Computed values

Pb2ZrHfO6 (P4/mmm) by r²SCAN => theoretical band gap E_g 2.78 eV
WS3 (P4/nmm), at p = 4 GPa by PBE (remark: doubtful: it includes the strain energy of another functional's geometry) => enthalpy difference with respect to the P6/mmm structure -9.93 meV atom⁻¹
ReSeS (P-6m2) by SevenNet-l3i5 (machine-learned potential) (remark: doubtful: it includes the strain energy of another functional's geometry) => E_form -0.17 eV per atom
RuCoAl2 (P4/mmm) by PBE => lowest optical phonon frequency at Γ (imaginary shown as negative) 173.8 cm-1
Sr2ZrTiO6 (I4/m), +1.5% biaxial strain in the (110) plane by PBE (remark: doubtful: the result may have an error that comes from the set-up or the analysis) => electron effective mass 0.79 mₑ
RbKNiAs2 (Cmcm) by PBE => E_form -0.41 eV per atom
ordered AlP0.5Sb0.5 (R3m) by revPBE+D3(BJ) => E_form -0.22 eV per atom
SiCO4 (P21), +0.8% (010) biaxial strain by PBEsol => V/N 10.8 Å³ per atom
B2 NiAl (Pm-3m), at 8 GPa by WC => DOS within ~0.2 eV of E_F 0.392 states/eV per atom, mean magnitude of the group velocity on the Fermi surface 7.607 10⁵ m/s
HfWMo2N4 (C2/m), +3% (001) biaxial strain by PBE => DOS within ~0.2 eV of E_F 0.399 states/eV per atom, energy difference ΔE with respect to the unstrained lattice 39.04 meV atom⁻¹, average in-plane stress (tensile positive) 18.88 GPa
3R-MoS2 (R3m), under uniaxial strain of +0.8% in the [11-20] direction by HSE06 => theoretical minimum direct band gap 2.214 eV
monoclinic Cu2GeS3 (Cc), +1% biaxial strain in the (001) plane by AM05 => theoretical minimum direct band gap 0.235 eV [expt.: unstrained Cu2GeS3 (Cc): band gap 1.59 eV (exciton photoluminescence)]
ordered AuIn0.5Al1.5 (Fmm2) by LDA => DOS within ~0.2 eV of E_F 0.352 states/eV per atom
NiAs-type BaO, -0.5% (0001) biaxial strain by PBE+D3(BJ) => theoretical minimum direct band gap 2.484 eV [expt.: unstrained BaO (NaCl type, Fm-3m): smallest direct gap 3.98 eV (single crystal, 2 K, direct gap at X point)]
Pt3In5Al (P3m1), under uniaxial strain of -1% in the [0001] direction by PBEsol => average strain perpendicular to the loading direction 0.367 %
Zn2InSc3O8 (R-3m) by MACE-MPA-0 (machine-learned potential) => elastic stiffness coefficient c44 55.13 GPa, ν_VRH 0.312, polycrystalline P-wave velocity 6.976 km s⁻¹, transverse elastic wave velocity in the polycrystal 3.643 km s⁻¹, elastic Debye temperature θ_D 523.0 K
CeRu2Si2 (I4/mmm), under biaxial strain of -1.5% in the (001) plane, other dimensions fixed by r²SCAN => lowest optical phonon frequency at Γ (imaginary shown as negative) 124.2 cm-1
Rb2Ni2V4O13 (C2/m) by PBE+U => E_form -2.12 eV per atom
WSiC2 (P3m1), shear strain of +3% between the [1-100] and [0001] directions by PBEsol => average distance from each atom to its closest neighbor 1.932 angstrom, minimum first-shell distance around Si 1.882 angstrom, first-shell Si bond distance (max.) 1.928 angstrom
wurtzite AlN (P63mc), under uniaxial strain of -2% in the [0001] direction by GLLB-SC => m_h* (harmonic average over directions) 0.723 mₑ
CoAl (Pm-3m), keeping the RhAl lattice by r²SCAN (remark: doubtful) => spin polarization near the Fermi level 43.34 %
BaCuF4 (Cmc21), under uniaxial strain of +1% in the [100] direction by r²SCAN => theoretical band gap E_g 0.00 eV
Ti3NbSi2Ge2 (Pmmm) by r²SCAN => V/N 15.6 Å³ per atom
TiCrC2 (P4/mmm) by PBEsol (remark: doubtful) => elastic stiffness coefficient c13 140.1 GPa, elastic stiffness coefficient c33 632.4 GPa, elastic stiffness coefficient c44 182.8 GPa, ν_VRH 0.235, polycrystalline P-wave velocity 9.900 km s⁻¹, transverse elastic wave velocity in the polycrystal 5.824 km s⁻¹